Calculated properties

crystal & symmetry & system & functional & remark & result & measured \\
\hline
Co₃YB₂ & P6/mmm & - & revPBE+D3 & - & formation energy -0.56 eV/atom & - \\
C14 Mn₂Nb & - & - & vdW-DF3-opt2 & - & spin moment of Nb 0.01 μB; spin moment of Mn 0.59 μB & - \\
Cu₂CeSi₂ & I4/mmm & - & r2SCAN+D3 & - & spin moment of Ce 0.77 μB & ordered moment 0.1 μB (for Ce, spin-density wave, stoichiometric, approximate, neutron scattering) \\
rock salt AgCl & Fm3̄m & with r2SCAN cell and atomic positions & PBE0 & - & calculated least direct gap 5.24 eV & smallest direct gap 5.15 eV \\
Pd₂EuSi₂ & I4/mmm & - & r2SCAN0 & - & volume 17.9 Å³/atom & - \\
monoclinic KClO₃ & - & - & hybrid DFT (HSE06) & - & calculated band gap 7.35 eV & band gap 8.0 eV (reflection and photoemission yield spectra) \\
SnGaKSe₄ & I222 & structure relaxed with r2SCAN+rVV10 & HISS & - & calculated band gap 2.96 eV & SnGaKSe4 (γ, cubic, Pa-3): band gap 2.1 eV \\
W10O29 & P2/m & - & BEEF-vdW & - & net magnetic moment 0.00 μB/atom & - \\
LiF & - & - & vdW-DF3-opt2 & - & TO phonon at Γ 305 cm⁻¹ & zone-centre TO phonon 308 cm⁻¹ (table mostly at 300 K) \\
hexagonal CrH & P6₃/mmc & - & DFT (PBEsol) & - & formation energy -0.12 eV/atom & formation enthalpy -6 kJ/mol, or -0.031 eV/atom (298 to 423 K) \\
SnAg₈Se₆ & Pmn2₁ & - & optB88-vdW & it relaxed far from the starting structure & lattice constant a 8.110 Å; lattice constant b 7.846 Å; lattice constant c 11.086 Å & a = 7.917, b = 7.822, c = 11.045 Å (on the paper's own axes) \\
cubic elpasolite MnKCs₂F₆ & - & - & HSE06+D3 & - & volume 18.2 Å³/atom & - \\